As measured, AgTlTe2 (I-4m2) has a volume of 29.23 Å³/atom (diffraction).
Q: What does r2SCAN meta-GGA give for AgTlTe2 [I-4m2]?
A: The average volume per atom is 30.0 Å^3/atom.